Ba2TaIrO6 (P4/mmm), +4.5% biaxial strain in the (001) plane by CHGNet 0.3.0 (machine-learned potential) → energy relative to the unstrained cell 43.05 meV/atom, mean in-plane stress, positive in tension 10.88 GPa
ZnS (P63mc) by PBEsol → volume 19.2 Å³/atom [observed: volume 19.78 Å³/atom (16-layer polytype, diffraction)]